First-principles data

Task: estimate the PBEsol result for LiBTe2 (R3m).
Answer: atomic volume 23.5 Å³/atom

Task: estimate the MACE-MPA-0 (machine-learned potential) result for β′-MgAg.
Answer: atomic volume 18.5 Å³/atom
In the lab, it shows a volume of 18.16 Å³/atom (diffraction).

Q: What does non-SCC DFTB (tight binding) give for SiO2 (silica) (Pna21) (+3% uniaxial strain along [001])?
A: The atomic volume is 14.3 Å³/atom.
Measurements on unstrained SiO2 (P3221) find a volume of 12.55 Å³/atom (diffraction).

Task: estimate the PBEsol result for In2GaAlSe6 (R3) (+0.75% uniaxial strain along [0001]).
Answer: atomic volume 23.2 Å³/atom

Q: What does CHGNet 0.3.0 (machine-learned potential) give for C15 YFe2 (Fd-3m) (-3% biaxial strain in the (111) plane)?
A: The atomic volume is 15.6 Å³/atom.

Task: estimate the MACE-MPA-0 (machine-learned potential) result for HfMn3Fe3SiGe5 (P2) (-0.8% biaxial strain in the (100) plane).
Answer: atomic volume 13.6 Å³/atom

Task: estimate the PBE+U result for Eu2PtNi6P4 (Pmn21).
Answer: atomic volume 14.6 Å³/atom

Task: estimate the PBE result for InAl3C3 (P-6m2) (+0.75% uniaxial strain along [1-100]).
Answer: atomic volume 13.8 Å³/atom

Task: estimate the PBEsol result for HfTi3O8 (Pm) (+1% biaxial strain in the (001) plane).
Answer: atomic volume 17.5 Å³/atom

Q: What does GFN1-xTB (tight binding) give for In6P5As (Cm)?
A: The atomic volume is 26.8 Å³/atom.

Q: What does PBE give for Sr2PbTiO6 (I4/m)?
A: The atomic volume is 13.8 Å³/atom.

Q: What does EAM (force field) give for W3Mo (R-3m) (+1.2% biaxial strain in the (11-20) plane)?
A: The atomic volume is 16.1 Å³/atom.

Q: What does PBEsol give for filled skutterudite LaRu4P12 (-0.8% biaxial strain in the (111) plane)?
A: The atomic volume is 15.1 Å³/atom.

Task: estimate the MACE-MPA-0 (machine-learned potential) result for SrPbZrTiO6 (P4mm) (-1.5% uniaxial strain along [001]).
Answer: atomic volume 13.8 Å³/atom

Q: What does PBE give for BaSc2NbO6 (R32)?
A: The atomic volume is 13.7 Å³/atom.

Q: What does PBE give for Na2BiSbO6 (R3) (-1% biaxial strain in the (0001) plane)?
A: The atomic volume is 14.2 Å³/atom.